Task: estimate the r²SCAN+U result for Ce₄MoO₁₀ (cerium molybdenum oxide) (R-3m, No. 166).
Answer: volume 12.7 Å^3/atom

Q: What does r2SCAN give for Fr₃LaP₂O₈ (P-3m1, No. 164)?
A: The volume is 19.6 Å^3/atom.

Q: What does r2SCAN give for the Hf-Mn-Pt compound Hf₈MnPt₂ (C2/m, No. 12)?
A: The volume is 20.0 Å^3/atom.

Task: estimate the r2SCAN result for the Fe-Al compound FeAl (P2₁/m, No. 11).
Answer: volume 12.7 Å^3/atom
Measurements on FeAl (Pm-3m) find a volume of 12.32 Å³/atom (diffraction).

Q: What does r2SCAN give for Mn (Cmcm)?
A: The volume is 14.7 Å^3/atom.
Experiment gives Mn (I-43m) a volume of 12.21 Å³/atom (298 K, diffraction).

Task: estimate the r2SCAN result for Sr2Ca2Zn3Si5 (P-6m2).
Answer: volume 22.2 Å^3/atom

Task: estimate the r2SCAN result for Ti₂Se₃ (titanium selenide) (P-31c, No. 163).
Answer: volume 20.5 Å^3/atom

Task: estimate the r²SCAN+rVV10 result for Rb₂BaSnSb₂ (rubidium barium tin antimonide) (Pmc2₁, No. 26).
Answer: volume 39.4 Å^3/atom

Task: estimate the r2SCAN result for La₆PuO₁₂ (lanthanum plutonium oxide) (R-3, No. 148).
Answer: volume 16.6 Å^3/atom

Q: What does r2SCAN give for the Y-Mg-Ni compound Y₄Mg₃Ni₂ (P2/m, No. 10)?
A: The volume is 24.1 Å^3/atom.

Task: estimate the r2SCAN result for YVMnGe₂ (yttrium vanadium manganese germanide) (I-4m2, No. 119).
Answer: volume 18.0 Å^3/atom

Task: estimate the r2SCAN result for the Ca-Al compound Ca₈Al₃ (P-1, No. 2).
Answer: volume 32.1 Å^3/atom

Task: estimate the r2SCAN result for the Sr-Ca compound Sr₅Ca₆ (Immm, No. 71).
Answer: volume 50.3 Å^3/atom

Q: What does r2SCAN give for the Ba-Ir-Zn compound Ba₃IrZn₂ (Pnma, No. 62)?
A: The volume is 34.2 Å^3/atom.

Task: estimate the r²SCAN+U result for ScCr3O9 (Cc).
Answer: volume 16.0 Å^3/atom

Q: What does r2SCAN give for La3Ga4Ge (I4/mcm)?
A: The volume is 24.9 Å^3/atom.

Q: What does r2SCAN give for the La-Pd-Al compound La₃Pd₂Al₇ (R-3m, No. 166)?
A: The volume is 20.5 Å^3/atom.

Task: estimate the r²SCAN+rVV10 result for LaKTeSe (R3m, No. 160).
Answer: volume 35.0 Å^3/atom

Q: What does r2SCAN give for Zr₂TiNi₄As₄ (zirconium titanium nickel arsenide) (Pm, No. 6)?
A: The volume is 15.6 Å^3/atom.

Task: estimate the r2SCAN result for Zr₄PN₂S (P-6m2, No. 187).
Answer: volume 15.1 Å^3/atom

Task: estimate the r2SCAN result for the Mn-Co-Zn compound Mn₂Co₄Zn₃ (P-3m1, No. 164).
Answer: volume 12.0 Å^3/atom

Q: What does r²SCAN+rVV10 give for Ba6Te2Se3S (C2/m)?
A: The volume is 37.8 Å^3/atom.

Q: What does r²SCAN+rVV10 give for C₇H₇ClO₄ (P-1, No. 2)?
A: The volume is 9.8 Å^3/atom.
In experiments on it, the volume is 10.36 Å³/atom (120 K, diffraction).

Task: estimate the r²SCAN+U result for CeAm2TaO6 (P21/c).
Answer: volume 14.7 Å^3/atom